Q: What does PBE+D3(BJ) give for 2H-SiC (P63mc) (started as wurtzite) (remark: doubtful: it includes the strain energy of another functional's geometry)?
A: The relative total energy (P3m1 phase taken as zero) is 3.89 meV/atom.

Q: What does DFT (LDA) give for Sr3PbTi2O9 (P4/mmm, no. 123)?
A: The electron effective mass m* is 0.31 mₑ.

Task: estimate the rev-vdW-DF2 result for ordered Ti0.5Zr0.5C (P4/mmm, no. 123).
Answer: elastic modulus C13 106.4 GPa, elastic modulus C33 498.9 GPa, elastic modulus C44 157.3 GPa, Poisson's ratio (Voigt–Reuss–Hill average) 0.210, longitudinal wave velocity of the polycrystalline aggregate 8.925 km/s and transverse sound velocity v_t of the polycrystalline aggregate 5.407 km/s

As measured, Al2Se3 (Cc) has a volume of 24.63 Å³/atom (diffraction).
Task: estimate the DFT-PBEsol result for dialuminum triselenide (P61, no. 169).
Answer: cell volume per atom 24.2 A^3/atom